ordered In0.5Ga0.5P (P3m1), (11-20) surface plane, slab thickness = 4.0 Å by HSE06@PBE -> IP 6.10 eV
HfO2 (Pmn2_1), (100) surface plane, slab thickness = 8.5 Å by MS1 -> IP 5.32 eV
KInGe2O6 (C2/c), (001) surface plane, slab thickness = 10.9 Å by LDA -> IP 6.17 eV
ordered InAs0.5Sb0.5 (Pmc2_1), (110) surface plane, slab thickness = 15.4 Å by r²SCAN -> IP 4.87 eV
LaYO3 (P6/mmm), (10-11) surface, 16.2 Å film by HSE12 -> IP 5.01 eV
CsNa2CuS2 (I4/mmm), (100) surface plane, slab thickness = 7.4 Å by PBEsol (remark: doubtful: the cells may differ in a second way, such as a distortion that only some of them made, so their differences needn't come from the stated change) -> IP 3.65 eV
SnS (I4/m), (100) surface plane, slab thickness = 16.6 Å by r²SCAN -> IP 5.35 eV [experiment: SnS (Pnma): ionisation energy = 4.71 eV (single crystal, (100) face, XPS valence band edge and secondary electron cutoff)]
KAg2SbSe4 (I-42m), (100) surface plane, slab thickness = 7.0 Å by r²SCAN -> IP 5.22 eV
ZnP2 (Pna2_1), (100) surface plane, slab thickness = 13.8 Å by PBEsol+D3(BJ) -> IP 5.02 eV
SrHN (Cmcm), (110) surface, 12.0 Å film by LDA -> IP 3.14 eV
Ga3As2Sb (Cmc2_1), (110) surface plane, slab thickness = 4.0 Å by HSE06 -> IP 5.80 eV
SiN2 (Pa-3), (110) surface plane, slab thickness = 4.7 Å by BEEF-vdW -> IP 5.50 eV
BaCuBiSe3 (P21/m), (010) surface, 6.2 Å film by HSE06 -> IP 4.73 eV
RbNaMgO2 (C2/c), (001) surface, 4.6 Å film by HSE06 -> IP 3.97 eV
Sc2BiSbO8 (Cmmm), (010) surface, 10.4 Å film by HSE06 -> IP 8.41 eV
CdHg2STe2 (Cmc2_1), (100) surface plane, slab thickness = 13.3 Å by rVV10 -> IP 5.34 eV